[rev-vdW-DF2] GeIn4STe6 (space group P-3m1): volume per atom = 29 Å³/atom
[HSE06 hybrid DFT] CuAg3Hg2Si2S8 (space group P1), under 1.5 GPa pressure: theoretical minimum direct band gap = 1.745 eV
[r2SCAN+SOC] Ir3CuAl4 (space group I4/mmm), I4/mmm configuration, 50% heteroatomic pairs: DOS within ~0.4 eV of E_F = 0.240 states/eV per atom
[DFT (PBEsol)] Ti5Ga (space group Cmmm), on the lattice of Ti5Sn: bulk modulus = 91 GPa
[PET-MAD-S 1.6 (machine-learned potential)] In3S4 (space group Fd-3m), +1% uniaxial strain along [001], other dimensions held: strain energy per atom = 0.578 meV/atom, uniaxial normal stress (compression negative) = 0.763 GPa
[DFT (PBEsol)] CaGd3Cd12 (space group P-6m2): E_form = -0.3 eV atom⁻¹
[DFT (PBEsol)] ScCr2Si2 (space group I4/mmm) (remark: not the ground state): DOS within ~0.2 eV of E_F = 0.923 states/eV per atom, maximum spin magnetic moment on a single atom = 0.397 μ_B
[DFT (PBEsol)] Mg2CuF8 (space group C2/m): net magnetization = 0.1 μ_B/atom
[r2SCAN meta-GGA] Co2PtPd8 (space group C2/m): volume per atom = 14 Å³/atom
[r2SCAN+rVV10] H2Ca2O3 (space group P-3m1), +0.8% uniaxial strain parallel to [11-20]: volume per atom = 12 Å³/atom
[r2SCAN meta-GGA] Hf5Ni3 (space group P4/mmm), lattice fixed to that of Ti5Ni3: average distance from each atom to its closest neighbor = 2.582 Å, avg. 1NN shell distance (Hf site) = 2.811 Å
[SCAN+rVV10] TiFe2B4 (space group Immm): net magnetization = 0.5 μ_B/atom
[DFT-LDA] C40 VSi2 (space group P6222): DOS within ~0.2 eV of E_F = 0.586 states/eV per atom
[LDA (VWN)] CrSeS (space group P3m1): theoretical band-gap energy = 0.0 eV
[rMS-RPBEl] Sc3Ni (space group Cmcm): DOS within ~0.2 eV of E_F = 1.323 states/eV per atom
[HSE06 hybrid DFT] CoAgSb6 (space group R-3): volume per atom = 24 Å³/atom
[HSE06 hybrid DFT] Ta7NbAu4 (space group I4mm): DOS within ~0.4 eV of E_F = 0.510 states/eV per atom
[SevenNet-0 (machine-learned potential)] Sc3Ti3FeBiSb (space group P-62m): bulk modulus = 70 GPa
[WC] Pb2LaBiO6 (space group C2/m): theoretical band-gap energy = 1.5 eV
[r2SCAN meta-GGA] SrAl2SnO6 (space group R32): conduction-band effective mass = 0.32 m_e
[PET-MAD-S 1.6 (machine-learned potential)] TaV7 (space group I4/mmm): volume per atom = 14 Å³/atom
[r2SCAN meta-GGA] WSn3S5Se3 (space group Cm): volume per atom = 25 Å³/atom
[EAM (force field)] Ag5Cu3 (space group I4mm): softest optical mode frequency at q = 0 (negative if unstable) = 86.04 cm^-1
[PET-OMAD-S (machine-learned potential)] In6AlSb7 (space group R3m), +1% uniaxial strain along [0001]: strain energy per atom = 0.722 meV/atom, uniaxial normal stress (compression negative) = 0.693 GPa
[HSE06 hybrid DFT] InGaO3 (space group C2/c): theoretical band-gap energy = 3.2 eV; vs experiment: InGaO3 (β-Ga2O3 type, C2/m): band gap = 3.3 eV (approximate)
[HISS+SOC] K2O (space group R-3m): conduction-band effective mass = 0.79 m_e
[DFT (PBEsol)] Sc4CGa2 (space group I4/mmm), lattice fixed to that of Y4CGa2: isotropic shear modulus μ (Hill approximation) = 18.09 GPa, Young's modulus E in the Hill approximation = 39.28 GPa, c11 = 77.29 GPa, c12 = -14.82 GPa, c13 = 3.01 GPa, c33 = 21.04 GPa
[MACE-MPA-0 (machine-learned potential)] Y6WS12 (space group R-3), -2.4% biaxial strain parallel to (0001): strain energy per atom = 8.892 meV/atom, average in-plane stress (tensile positive) = -2.567 GPa
[DFT-LDA] ferruccite (NaBF4), +1.2% uniaxial strain parallel to [001]: volume per atom = 11 Å³/atom; vs experiment: unstrained NaBF4 (Cmcm): volume = 12.11 Å³/atom (diffraction)
[EV93] Ag2CuAsTe4 (space group I-4): DOS within ~0.2 eV of E_F = 0.227 states/eV per atom
[DFT (PBEsol)] RhNiAl2 (space group Pmma): volume per atom = 13 Å³/atom
[MACE-MPA-0 (machine-learned potential)] MgCo4In3 (space group P4/mmm): volume per atom = 15 Å³/atom